Calculated properties

orthorhombic CSi₃ (space group Fmm2) by GGA-PBE → density of states within about 0.2 eV of the Fermi level 0.257 states/eV per atom, mean Fermi velocity 6.062 10⁵ m/s
monoclinic Na₂H₂OS (space group Pm), under uniaxial strain of -0.8% in the [001] direction by DFT-LDA → volume 12.9 Å³ per atom
NbSi2C3 (space group P3m1), -3.6% biaxial strain in the (11-20) plane by DFT-LDA → volume 10.9 Å³ per atom
cubic MgO (space group Fm3̄m), under uniaxial strain of +2% in the [111] direction by GGA-PBEsol → volume 9.5 Å³ per atom [experiment: unstrained MgO (Fm-3m): volume = 9.35 Å³/atom (300 K, diffraction)]
tetragonal ZrCd₃ (space group I4/mmm) by GGA-PBE → theoretical band gap 0.00 eV
AgIn2 (space group I4/mmm), started as Fmmm by PET-OMat-S (machine-learned potential) → energy of formation 0.01 eV per atom
Fe2W (space group P63/mmc) by r²SCAN → density of states within about 0.4 eV of the Fermi level 0.825 states/eV per atom, spin polarisation near the Fermi level -6.69 %, largest spin moment on one atom 2.590 μB
monoclinic TaVP₂ (space group C2) by r²SCAN → energy of formation -0.91 eV per atom
beta-LiPb (space group Pm3̄m) by GGA-PBE → bulk modulus 33 GPa
tetragonal K₂Zn₆O₇ (space group P4₂/mnm), +1.5% equibiaxial strain in (100) by r²SCAN (remark: doubtful) → hole mass (harmonic mean over directions) 1.450 m_e
rhombohedral NaTiS₂ (space group R3̄m) by GGA-PBEsol (remark: without LO-TO splitting) → top optical phonon 397 cm⁻¹
monoclinic Fe₂CoNiB₄ (space group Pm), -2% equibiaxial strain in (001) by GGA-PBE → volume 7.8 Å³ per atom